MACE-MPA-0 (machine-learned potential) run on HfRhIn5 [P4/mmm], at 1 GPa finished: volume = 21.8 Å³ per atom
optB86b-vdW run on Ta₂Mn₃Al [P4/mmm], -1.2% biaxial strain in the (110) plane finished: volume = 13.4 Å³ per atom
r2SCAN+D3(BJ) run on HfZrTaSe6 [P3m1], +1% biaxial strain in the (0001) plane finished: volume = 24.5 Å³ per atom
MACE-MPA-0 (machine-learned potential) run on CoCr₂Se₄ [C2/m], +3% biaxial strain in the (001) plane finished: volume = 19.2 Å³ per atom
HSE06+D3 run on Zr2SnS6 [P-3m1], -1.2% biaxial strain in the (0001) plane finished: volume = 22.8 Å³ per atom
GGA-PBEsol run on CdPb4Se5 [I4/mmm], +2% biaxial strain in the (110) plane finished: volume = 28.3 Å³ per atom
GGA-PBEsol run on ordered Ta₀.₈₇₅Nb₀.₁₂₅ [Pmmm] finished: volume = 17.7 Å³ per atom
r²SCAN run on Mg4Ir3RhPt4Zn4 [P-43m] finished: volume = 14.3 Å³ per atom
PBEsol+U run on CmCl3 [P63/m] finished: volume = 24.3 Å³ per atom
MACE-MPA-0 (machine-learned potential) run on Ag2HgSiS3Se [Cm] finished: volume = 24.0 Å³ per atom
r²SCAN run on Sc₃Ti₅N₈ [R-3m], +1% uniaxial strain along [1-100] finished: volume = 10.2 Å³ per atom
PET-OMat-S (machine-learned potential) run on Cs₂RbRhO₆ [Fm-3m] finished: volume = 20.9 Å³ per atom
GGA-PBEsol run on Ru₉Ni [P-6m2], -1.2% biaxial strain in the (0001) plane finished: volume = 12.9 Å³ per atom
HSE run on BiSbSi₂O₇ [C2] finished: volume = 13.6 Å³ per atom
HSE06+D3 run on C₇H₈Cl₂O₄ [C2], at 8 GPa finished: volume = 8.6 Å³ per atom [measured: C7H8Cl2O4 (C2) at ambient pressure: volume 11.42 Å³/atom (100 K, diffraction)]
HSE run on corundum-type indium oxide [R-3c], -3% uniaxial strain along [1-100] finished: volume = 12.6 Å³ per atom [measured: unstrained In2O3 (R-3c): volume 12.61 Å³/atom (diffraction)]
MACE-MPA-0 (machine-learned potential) run on Mg₂Zn₂SeTe₃ [P-4m2] finished: volume = 30.5 Å³ per atom
GGA-PBEsol run on CuAl2-type iron digermanide, +0.75% uniaxial strain along [001] finished: volume = 13.8 Å³ per atom
r²SCAN run on WV₂O₆ [P4₂/mnm] finished: volume = 10.5 Å³ per atom [measured: volume 10.54 Å³/atom (diffraction)]
SevenNet-0+D3(BJ) (machine-learned potential) run on ilmenite-type ZnGeO3 [R-3] finished: volume = 10.1 Å³ per atom
r2SCAN+SOC run on LaHf [Pm-3m] finished: volume = 28.0 Å³ per atom
r²SCAN run on Al₂Cu [P-3m1] finished: volume = 14.3 Å³ per atom [measured: Al2Cu (I4/mcm): volume 14.96 Å³/atom (diffraction)]
GGA-PBEsol run on FeNi [Pmma] finished: volume = 10.8 Å³ per atom [measured: FeNi (P4/mmm): volume 11.49 Å³/atom (diffraction)]
GGA-PBEsol run on double perovskite BYNO, -0.5% uniaxial strain along [111] finished: volume = 14.8 Å³ per atom [measured: unstrained Ba2YNbO6 (Fm-3m): volume 14.99 Å³/atom (diffraction)]